Calculated properties

rhombohedral LiSbF₆ [R-3] | r²SCAN | bulk modulus: 18 GPa
Hg2CdZnS4 [P-4] | r²SCAN | bulk modulus: 62 GPa
CoNiGeAs [Pmn21] | r2SCAN+rVV10 | bulk modulus: 153 GPa
HfTiN2 [P63/mmc] | r²SCAN | bulk modulus: 277 GPa
rhombohedral Bi₃InS₆ [R3m] | r2SCAN+rVV10 | bulk modulus: 36 GPa
tetragonal PbTiO3 [P4mm] | r2SCAN+rVV10 | bulk modulus: 90 GPa; vs measured: bulk modulus 88 GPa (tetragonal perovskite, single crystal, Brillouin light scattering)
orthorhombic CoGe₂ [Cmce] | r²SCAN | bulk modulus: 145 GPa
orthorhombic InGa₂Al₃As₆ [C222] | r²SCAN | bulk modulus: 71 GPa
ScGeSe [P4/nmm] | r2SCAN+rVV10 | bulk modulus: 87 GPa
cubic Ti₁₂SiO₄N₁₂ [I-43m] | r²SCAN | bulk modulus: 234 GPa
hexagonal RuPt₂ [P6₃/mmc] | r2SCAN+rVV10 | bulk modulus: 301 GPa
β-In₂S₃ | r2SCAN+rVV10 | bulk modulus: 60 GPa; vs measured: bulk modulus 57 GPa (powder, 300 K, synchrotron X-ray diffraction in a diamond anvil cell)
tetragonal La₇GaN₄ [P4/mmm] | r²SCAN | bulk modulus: 82 GPa
tetragonal La₁₁AgAl₆B₆₀ [P4/mmm] | r²SCAN | bulk modulus: 151 GPa
cubic Ti₃Ni₃Sb₄ [I-43d] | r²SCAN | bulk modulus: 122 GPa
tetragonal Pb₂ZrO₄ [P4₂/mbc] | r²SCAN | bulk modulus: 53 GPa